DFT results

MgSiB₄ (Immm)
functional: DFT (r2SCAN)
N(E) within ~0.4 eV of EF: 0.139 states/eV per atom
energy relative to the ordered P6/mmm structure: -21.67 meV per atom

copper molybdenum selenide (CuMoSe₄) (P1̄)
functional: BEEF-vdW
heat of formation: -0.16 eV per atom

Ru₄PtNi intermetallic (Pm), Pm-type ordering
functional: DFT (r2SCAN)
cell volume per atom: 13.4 Å³/atom

CuCNO (P6₃mc)
functional: DFT-PBEsol
heat of formation: -0.12 eV per atom

hafnium indium carbide (Hf₄InC₃) (P6₃/mmc)
functional: WC
calculated E_gap: 0.00 eV

IrAsTe (Pca2₁), [010] axis strained uniaxially by -0.75%
functional: TASK
onset of the high-absorption region (α ≥ 10/μm): 2.195 eV
optical reflectivity at a wavelength of 589 nm: 43.87 %
refractive index at 589 nm: 4.908
extinction coefficient at 589 nm: 0.263
refractive index at 193 nm: 1.996
extinction coefficient at 193 nm: 2.623

Al₄SiO₈ (C2/m)
functional: rigid-ion Morse (force field)
bulk elastic modulus: 203 GPa
experiment: Al4SiO8 (mullite, Pbam): bulk modulus = 167.5 GPa (single crystal, 298 K, derived from single-crystal elastic constants, resonant ultrasound spectroscopy)

C₄Br₄S₃ (P1̄)
functional: r²SCAN+D3(BJ)
lowest optical phonon frequency at Γ (imaginary shown as negative): 21.50 cm-1
average high-frequency dielectric constant: 4.208
long-wavelength refractive index n∞ averaged over polarisation directions: 2.051

Sc₄PtCu₂Ga intermetallic (R3̄m)
functional: DFT-PBEsol
remark: without LO-TO splitting
top zone-centre optical mode: 244 cm-1

MnGeO2 (Cmc21), +2% biaxial strain in the (010) plane
functional: rev-vdW-DF2
conduction-band effective mass: 0.39 m0

CoPt₅Zn₄ intermetallic (P4/mmm), biaxial ε∥ = +0.5%, (001) plane
functional: DFT (r2SCAN)
cell volume per atom: 14.1 Å³/atom

indium gallium aluminum arsenide (In₂Ga₃Al₃As₈) (P3m1), 0% unlike-species pairs, P3m1 ordering
functional: PET-MAD-S 1.6+D3(BJ) (machine-learned potential)
heat of formation: -0.45 eV per atom

lead tin oxide (PbSnO₃) (P4/mbm)
functional: DFT (r2SCAN)
calculated E_gap: 2.26 eV
experiment: PbSnO3 (Fd-3m): band gap = 2.8 eV (powder, UV-vis diffuse reflectance)

YIn₃B₄O₁₂ (R32), at a pressure of 16 GPa
functional: GW (G0W0@r²SCAN)
calculated E_gap: 6.43 eV

cadmium zinc telluride (CdZn₃Te₄) (I4̄2m)
functional: DFT (r2SCAN)
bulk elastic modulus: 47 GPa

Al₅P₃As₂ (C2)
functional: DFT-PBEsol
lowest optical phonon frequency at Γ (imaginary shown as negative): 122.8 cm-1
average high-frequency dielectric constant: 8.809
long-wavelength refractive index n∞ averaged over polarisation directions: 2.968

titanium chromium sulfide (TiCr₂S₆) (C2/m), [010] axis strained uniaxially by -0.75%
functional: hybrid DFT (HSE06)
N(E) within ~0.2 eV of EF: 0.299 states/eV per atom
spin polarisation near the Fermi level: 36.54 %
highest spin magnetic moment among all atomic sites: 2.803 μ_B

strontium tantalum oxide (SrTa₂O₆) (C2/m)
functional: GLLB-SC
calculated E_gap: 6.80 eV
experiment: SrTa2O6 (orthorhombic, Pnma): band gap = 4.4 eV

palladium selenide (PdSe₂) (P2₁/c)
functional: r²SCAN+rVV10
calculated Eg (direct): 0.705 eV

Pb₂GeHgTe₄ (Cmmm)
functional: DFT (r2SCAN)
cell volume per atom: 31.5 Å³/atom

WFe₂Zn intermetallic (P4/mmm)
functional: DFT-PBEsol
heat of formation: 0.13 eV per atom

beta-acetonitrile (C₂H₃N), at a pressure of 4 GPa
functional: TASK
calculated Eg (direct): 7.396 eV

Y3C2 (R-3m)
functional: DFT-PBEsol
N(E) within ~0.2 eV of EF: 0.377 states/eV per atom

ZnSiO₃ ilmenite, biaxial ε∥ = +1%, (101̄0) plane
functional: DFT (r2SCAN)
energy relative to the unstrained structure: 1.919 meV per atom
average in-plane normal stress (+ tensile, − compressive): 3.668 GPa